In2GaPAs2 (#156), neutral point defect v_{P}, 24-atom simulation cell by DFT (PBE) -> avg. 1NN radial relaxation around the defect (+ outward, − inward) -0.091 Å, max. displacement of host atoms 0.217 Å
Zn3CdS3Se (#38) by MACE-MPA-0 (machine-learned potential) -> formation energy from the elements -0.7 eV/atom
Bi4S3Te3 (#8), neutral point defect v_{Bi} (site 3 of 4), 30-atom simulation cell by PBE+D3(BJ) -> avg. 1NN radial relaxation around the defect (+ outward, − inward) 0.257 Å, max. displacement of host atoms 0.860 Å
InGaN2 (Pmc21), (010) surface, 11.8 Å film by HSE06@PBE -> calculated band gap 1.3 eV [experiment: In0.5Ga0.5N (alloy, wurtzite, P63mc): band gap 1.75 eV (film, 295 K, optical absorption)]
InGa3Al2N6 (#156), neutral point defect Al_{Ga} (site 1 of 3), 36-atom simulation cell by DFT (PBE) -> avg. 1NN radial relaxation around the defect (+ outward, − inward) -0.056 Å, max. displacement of host atoms 0.058 Å
wolframite-type nickel tungstate by DFT (PBEsol) -> maximum local spin moment 1.507 μ_B [experiment: ordered moment 2.25 μB (for Ni, by neutron diffraction, on a single crystal)]
InAl2N3 (#156), (11-20) facet, 4.9 Å thick film by HSE06@PBE -> EA 4.1 eV
Ta3CN2 (Imm2) by DFT (PBE) -> electronic density of states near the Fermi level (within about 0.4 eV) 0.393 states/eV per atom
AlIn2GaO6 (#146) by LAK (remark: doubtful: it includes the strain energy of another functional's geometry) -> ΔE_mix vs. R3 In3GaO6 and R3 Al3GaO6 32.03 meV per atom
Al4N3P (#38), neutral point defect N_{i}, 32-atom simulation cell by DFT (r2SCAN) -> electronic density of states near the Fermi level (within about 0.4 eV) 0.064 states/eV per atom
murashkoite (iron monophosphide), (1 0 0) facet, 5.1 Å thick film by DFT (r2SCAN) (remark: not the ground state; doubtful: it includes the strain energy of another functional's geometry) -> surface energy γ 2.3 J/m^2
Al6As2PSb3 (P31m) by DFT (r2SCAN) -> calculated width of the largest electronic gap close to EF 0.739 eV, calculated energy gap between occupied and unoccupied states 0.739 eV